DFT results

Crystal	Symmetry	System	Method	Remark	Result	measured
FeNbO<sub>4</sub> (iron niobium oxide)	C2/m, no. 12	(001) surface plane	HSE06, as a correction to r2SCAN+rVV10	-	ionisation energy by HSE06 7.67 eV; electron affinity by HSE06 at the most stable face 4.00 eV	-
MnCo<sub>3</sub>Ge<sub>2</sub> (manganese cobalt germanide)	P-3m1, no. 164	-	r2SCAN meta-GGA	-	bulk modulus 193 GPa	-
Bi<sub>3</sub>SnS<sub>6</sub> (bismuth tin sulfide)	Cmc2<sub>1</sub>, no. 36	(010) surface plane	r2SCAN+rVV10	-	surface energy 0.42 J/m²	-
Sr2CuTeO6 (strontium copper tellurate)	I4/m, #87	-	r2SCAN meta-GGA	-	largest atomic moment 0.68 μB; magnetisation 0.00 T; lead of parallel spins over the best other order -2 meV per magnetic atom	ordered moment = 0.69 μB (tetragonal double perovskite, powder, for Cu, 1.5 K, neutron diffraction)
thortveitite (Sc2Si2O7)	C2/m	(110) surface	r2SCAN meta-GGA	-	semilocal electron affinity 2.95 eV; semilocal ionisation energy 7.90 eV	-
Rb4BiIn(IO3)10	C2	-	r2SCANh	-	magnetic moment 0.00 μB per atom	-
NbWO5	C2/c	(10-2) surface	r2SCAN meta-GGA	-	work function 5.17 eV	-
tungstenite (WS<sub>2</sub>)	P6<sub>3</sub>/mmc, no. 194	-	r2SCAN+D4	-	density 7.53 g/cm³; energy above competing phases -921 meV/atom	density = 7.5 g/cm³ (hexagonal, 298 K)
K2ThO3	C2/c	-	r2SCAN+rVV10	-	formation energy -2.86 eV per atom	-
ScNi<sub>2</sub>Si<sub>2</sub> (scandium nickel silicide)	I4/mmm, no. 139	-	r2SCAN meta-GGA	-	magnetic moment 0.00 μB per atom	-
Eu<sub>2</sub>CuH<sub>6</sub> (europium copper hydride)	I4/mmm, no. 139	-	r2SCAN meta-GGA	-	largest atomic moment 6.50 μB; magnetisation 0.00 T; size of the spin polarisation at Fermi level 0.00 %; lead of parallel spins over the best other order -9 meV per magnetic atom	-
Pd<sub>4</sub>CdSi<sub>2</sub> (palladium cadmium silicide)	P4<sub>2</sub>/mnm, no. 136	(211) surface plane	r2SCAN meta-GGA	-	surface energy 1.19 J/m²	-
Bi<sub>5</sub>Ir<sub>2</sub>O<sub>12</sub> (bismuth iridium oxide)	C2/m, no. 12	(10-1) surface plane	r2SCAN meta-GGA	-	adsorption energy of H by r2SCAN -1.08 eV; adsorption energy of CH3 by r2SCAN 0.11 eV; adsorption energy of H less that of CH3 by r2SCAN -1.19 eV	-
SrIr<sub>2</sub>Al<sub>9</sub> intermetallic	I4<sub>1</sub>/amd, no. 141	(110) surface plane	r2SCAN meta-GGA	-	surface energy 1.12 J/m²	-
Ga<sub>2</sub>TeS<sub>2</sub>	I4<sub>1</sub>md, no. 109	-	r2SCAN meta-GGA	-	formation energy -0.69 eV per atom	-
FeCr8Mo7F48	R-3	-	r2SCAN+U	-	formation energy -2.91 eV per atom	-
CdGa<sub>2</sub>SnAs<sub>4</sub> (cadmium gallium tin arsenide)	I-42m, no. 121	-	r2SCAN+rVV10	-	density 5.54 g/cm³; energy above competing phases 24 meV/atom; cohesive energy 3.17 eV/atom	-
pyrite-type CoPS	-	-	HSE06 hybrid DFT	-	calculated band gap 2.08 eV	CoPS (pyrite-type derivative, tetragonal): band gap = 0.4 eV (298 K)
Sr5Nb4O15	P-3c1	-	r2SCAN+rVV10	-	density 5.51 g/cm³; energy above competing phases -28 meV/atom; cohesive energy 6.59 eV/atom	Sr5Nb4O15 (phase not stated): density = 5.49 g/cm³ (from XRD lattice parameters)
Y2Ag	I4/mmm	(001) surface	r2SCAN meta-GGA	on (001), next to Y	barrier to splitting gaseous CH4 in r2SCAN 0.842 eV; energy of CH4's fragments side by side in r2SCAN -1.09 eV; transition-state energy for splitting CH4 in r2SCAN 0.84 eV	-
Ca2GeO4	Pnma	-	HSE06 hybrid DFT	-	calculated least direct gap 5.57 eV; density 3.54 g/cm³; energy above competing phases -44 meV/atom	density = 3.53 g/cm³ (γ, olivine type)
K<sub>2</sub>Zn(NH<sub>2</sub>)<sub>4</sub>	P2<sub>1</sub>/c, no. 14	-	r2SCAN meta-GGA	-	formation energy -0.41 eV per atom	-
La<sub>2</sub>InTe (lanthanum indium telluride)	Cmcm, no. 63	(010) surface plane	r2SCAN+rVV10	-	work function 3.31 eV	-
SrIn<sub>2</sub>O<sub>4</sub> (strontium indium oxide)	Pnma, no. 62	(001) surface plane	HSE06, as a correction to r2SCAN	-	electron affinity by HSE06 3.14 eV; ionisation energy by HSE06 at the most stable face 6.65 eV	-
Na<sub>2</sub>P<sub>2</sub>S<sub>6</sub>	P2<sub>1</sub>/m, no. 11	-	r2SCAN meta-GGA	-	magnetic moment 0.00 μB per atom	-
AlCr<sub>4</sub>S<sub>8</sub> (aluminum chromium sulfide)	F-43m, no. 216	-	r2SCAN meta-GGA	-	volume 18.5 Å³ per atom	-
Mg<sub>5</sub>SeS<sub>4</sub>	R-3m, no. 166	-	DD-RSH-CAM with spin-orbit coupling	-	calculated excess of the least direct gap over the band gap by DD-RSH-CAM 0.95 eV	-
PrPdIn intermetallic	P-62m, no. 189	-	r2SCAN meta-GGA	-	formation energy -0.86 eV per atom	-
Ca<sub>2</sub>Au<sub>3</sub>Ga<sub>5</sub> intermetallic	Ibam, no. 72	-	r2SCAN meta-GGA	-	shear modulus 24 GPa; Young's modulus 66 GPa	-
Hf<sub>12</sub>Sn<sub>3</sub>OsO<sub>32</sub> (hafnium tin osmium oxide)	C2, no. 5	-	r2SCAN meta-GGA	-	formation energy -3.21 eV per atom	-
Te2SO7	Pmn21	-	HSE06 hybrid DFT	-	calculated least direct gap 5.03 eV; calculated band gap with spin-orbit coupling 4.80 eV	-
Mg<sub>16</sub>Hf<sub>7</sub>ZrO<sub>32</sub> (magnesium hafnium zirconium oxide)	C2/m, no. 12	-	r2SCAN meta-GGA	-	bulk modulus 143 GPa	-